At the PBEsol level, Al4CuAgPt2 [Pmm2] shows a volume of 14.6 Å³/atom. At the PBEsol level, AgCo [P3m1] shows a volume of 13.7 Å³/atom. At the PBEsol level, Mo3Ta3C4 [P4mm] shows a volume of 12.0 Å³/atom. At the r2SCAN level, AlCrTiC [P-6m2] shows a volume of 12.3 Å³/atom. At the r2SCAN level, LaYAg2O2 [Imma] shows a volume of 19.8 Å³/atom. According to SevenNet-0 (machine-learned potential), zircon-type VHoO4 has a volume of 13.6 Å³/atom. When it is measured, the volume is 13.30 Å³/atom (diffraction). At the r2SCAN level, Cs2SiF2Br2Cl2 [Fmmm] shows a volume of 30.0 Å³/atom. At the SevenNet-0 (machine-learned potential) level, RhPt2CeB [P4/mmm] shows a volume of 16.3 Å³/atom. At the PBEsol level, Ag2Ba4N [P21/m] shows a volume of 37.2 Å³/atom. According to PET-MAD-S 1.6 (machine-learned potential), HgInAu6Mg4 [P2/m] has a volume of 18.3 Å³/atom. At the MACE-MPA-0+D3(BJ) (machine-learned potential) level, CsZnAgS2 [Cmme] shows a volume of 26.2 Å³/atom. At the r2SCAN level, Sr2RbCsSb2 [P4mm] shows a volume of 47.3 Å³/atom. At the r2SCAN level, Al3Au2PtZr2Hf [Amm2] shows a volume of 18.1 Å³/atom. At the PBEsol level, CsRbAg6Te4 [C2/m] shows a volume of 35.6 Å³/atom. At the r²SCAN+rVV10 level, Al4Pt3Co [R3] shows a volume of 13.8 Å³/atom. According to r2SCAN, Rb2WClI3Br2 [Cm] has a volume of 36.6 Å³/atom. At the PET-OMat-S (machine-learned potential) level, InAl2Cu9 [Immm] shows a volume of 13.0 Å³/atom. At the rVV10 level, WS2 [Pmn21] shows a volume of 19.0 Å³/atom. Experiment gives WS2 (R3m) a volume of 17.74 Å³/atom (diffraction). According to PBEsol, Al4Ga4Mg5 [I4/m] has a volume of 18.7 Å³/atom. According to MACE-MPA-0 (machine-learned potential), HfSc3O [Cm] has a volume of 18.9 Å³/atom. According to r²SCAN+D4, CdMgS2 [P-4m2] has a volume of 23.7 Å³/atom. According to PET-OMAD-S (machine-learned potential), Zn4AgSr5 [P4/mmm] has a volume of 28.0 Å³/atom. At the PBEsol level, BaYPd2Ga2 [P-3m1] shows a volume of 22.6 Å³/atom. At the EAM (force field) level, Al9Ag2CuTi3 [R3] shows a volume of 19.3 Å³/atom. According to r2SCAN, AlRu2Co2Ti3 [C2/m] has a volume of 13.5 Å³/atom. According to r2SCAN, MgIn2S2Te2 [C2] has a volume of 30.9 Å³/atom. According to r2SCAN, HfPo [P63/mmc] has a volume of 25.4 Å³/atom. In experiments on it, the volume is 23.95 Å³/atom (diffraction). At the PBEsol+U level, LaOCl [P4/nmm] shows a volume of 18.9 Å³/atom. Experimentally, it has a volume of 19.46 Å³/atom (diffraction). According to HSE06, V2LiNaS4 [P-3m1] has a volume of 15.0 Å³/atom. At the r2SCAN level, Ag4SiGeS6 [P21] shows a volume of 21.8 Å³/atom. According to PBEsol, Ga2InBP4 [Amm2] has a volume of 19.1 Å³/atom. At the PBEsol level, KSO4 [P-1] shows a volume of 15.5 Å³/atom. Measurements on it find a volume of 14.60 Å³/atom (diffraction).